First-principles data

r2SCAN+D4 predicts that the (0001) surface of C6O3N6 (space group P63/m) has a surface energy of 0.09 J/m². HSE06+D3 predicts that terbium(III) selenide (space group #62) has a volume of 23.4 Å³ per atom. DFT-r2SCAN predicts that the calcium gallium nitride CaGaN (space group #129) has a net moment of 0.00 μB per atom. DFT-r2SCAN predicts that the yttrium scandium oxide Y$_3$ScO$_6$ (space group #206) has a volume of 14.2 Å³ per atom. DFT-r2SCAN predicts that the thallium strontium iridium oxide TlSr$_2$IrO$_6$ (space group #2) has a volume of 13.8 Å³ per atom. r2SCAN+U+rVV10 predicts that γ-FeO(OH) (space group Cmc21) has an energy of formation of -1.46 eV per atom. When it is measured, the formation enthalpy is -549.6 kJ/mol, or -1.424 eV per atom (at 298 K, by acid-solution calorimetry). r2SCAN+U gives Li$_3$FeSiO$_5$ (space group #33) a density of 2.99 g/cm³ and an energy above competing phases of 4 meV/atom. r2SCAN+rVV10 gives MgSiAsP (space group #24) a net moment of 0.00 μB per atom.